DFT (PBEsol) gives Zr at the Hf position (Zr_Hf) (site 1 of 3) in TaHfC₂ (P3m1, No. 156) (site fraction 1/9) a density of states within about 0.4 eV of the Fermi level of 0.252 states/eV per atom. r2SCAN+SOC predicts that the (100) surface of ScRuPtSn (I-4m2) (8.6 Å film) has a work function of 3.98 eV. r2SCAN+rVV10 predicts that SrMg2P2O8 (P-3) (remark: doubtful) has a hole mass (harmonic mean over directions) of 4.662 m_e. r2SCAN+SOC gives neutral In on the W site (In_W) in InWO₄ (Cmmm, No. 65) (24-atom simulation cell) (remark: doubtful: the average over energy may be far from the value at the Fermi level itself, and can even change the other way) a density of states within about 0.4 eV of the Fermi level of 0.184 states/eV per atom. r2SCAN+SOC predicts that the (110) surface of IrPt8 (I4/mmm) (5.9 Å film) has a work function of 5.61 eV. BEEF-vdW gives Al at the Ti position (Al_Ti) (3-fold site) in Ti₈C₅ (R3̄m, No. 166) (site fraction 1/16) (remark: doubtful: it includes the strain energy of another functional's geometry) a substitution energy of 0.92 eV. DFT-LDA predicts that the neutral Zn self-interstitial (Znᵢ) in Zn₃CdCsAs₃ (Pmm2, No. 25) (32-atom simulation cell) has a largest spin moment on one atom of 0.000 μB. HISS gives the (0 1 0) surface plane of Ca₄SrO₅ (C2/m, No. 12) (6.8 Å slab) (remark: doubtful: it includes the strain energy of another functional's geometry) a surface energy of 1.53 J/m2. DFT-LDA predicts that Sn at the I position (Sn_I) (site 2 of 2) in a sheet of InLiI₄O₁₂ (site fraction 1/8) (remark: doubtful) has an electron affinity of 6.89 eV. HSE06 hybrid DFT gives Ca at the Sr position (Ca_Sr) in AuFeSr₂O₆ (R3̄, No. 148) (site fraction 1/6) (remark: not the ground state) a calculated widest gap near the Fermi level of 1.334 eV, a calculated gap between filled and empty levels of 1.334 eV, a net spin moment of the cell of 15 μB and a largest spin moment on one atom of 4.119 μB. Experimentally, Pb7F12Br2 (P-6) has a = 10.356, c = 4.022 Å (293 K, diffraction). r2SCAN meta-GGA predicts that Pb7F12Br2 (P-6) has a lattice constant a of 10.35 Å and a lattice constant c of 4.010 Å. DFT-LDA predicts that a neutral interstitial Li atom (Liᵢ) in TiMoTe₄ (P6̄m2, No. 187) (24-atom supercell, elemental reference states) (remark: doubtful: it includes the strain energy of another functional's geometry) has a formation energy of -1.41 eV. rSCAN gives a neutral vacancy on the Sb sublattice (V_Sb) in Pd₃Sb₂S₂ (I2₁3, No. 199) (28-atom simulation cell) a density of states within about 0.4 eV of the Fermi level of 0.290 states/eV per atom. DFT-LDA gives the (100) surface of PbSnSe2 (P4/nmm) (8.5 Å film) an ionization energy of 4.64 eV. SevenNet-l3i5 (machine-learned potential) predicts that the (1 1 1) surface plane of L12 Al₃Dy (7.3 Å slab) has a surface energy of 1.00 J/m2. DFT-LDA gives a sheet of Ga₂Mg₂S₅ (P3̄m1, No. 164) (layer number N = 1) a mean electron effective mass of 0.19 m_e.